Crystal  Symmetry  Theory  Volume [Å³ per atom]  experimental value
Ba2P2S6  P2_1/c  r2SCAN+rVV10  25.5  volume = 25.44 Å³/atom (diffraction)
Ba2Sb  I4/mmm  r2SCAN+rVV10  42.6  -
ThRu6P4  P-6m2  r²SCAN  14.2  -
La2InGe2  P4/mbm  r2SCAN+rVV10  26.1  -
Pt2ZrSn  Fm-3m  r²SCAN  18.3  -
TmNi2Si2  I4/mmm  r²SCAN  14.4  -
ScSF  I4/m  r²SCAN  17.8  -
Ba3YTe2Se3  P6_3/mcm  r2SCAN+rVV10  32.4  -
WO2  P6_3/mmc  r²SCAN  12.0  WO2 (P21/c): volume = 11.09 Å³/atom (diffraction)
Pd8Sn2As  P4/mmm  r²SCAN  16.1  -
In(OH)3  Cc  r²SCAN  8.7  -
TaGeSb  P4/nmm  r²SCAN  19.1  -
Rb2Mo2O7  C2/c  r²SCAN  19.5  Rb2Mo2O7 (Ama2): volume = 17.76 Å³/atom (293 K, diffraction)
HgBe12S13  R3  r²SCAN  15.2  -
LiBiCdCl6  P312  r2SCAN+rVV10  24.3  -
LiSbF6  R-3  r2SCAN+rVV10  12.0  -
schiavinatoite (NbBO4)  -  r2SCAN+rVV10  8.8  volume = 8.81 Å³/atom (diffraction)
CeIrSb  Pnma  r²SCAN  22.4  -
NaCuO2  Cmcm  r²SCAN  11.4  NaCuO2 (C2/m): volume = 11.44 Å³/atom (diffraction)
HfPSe  Pnma  r²SCAN  25.2  -
Ni2TiAl  P6_3/mmc  r²SCAN  13.1  -
BaHf(BO3)2  R-3  r2SCAN+rVV10  12.8  BaHf(BO3)2 (R3c): volume = 13.00 Å³/atom (295 K, diffraction)
Os3IrB4  Fmm2  GGA-PBEsol  10.3  -
PbHfSi2O8  Pmma  r2SCAN+rVV10  11.1  -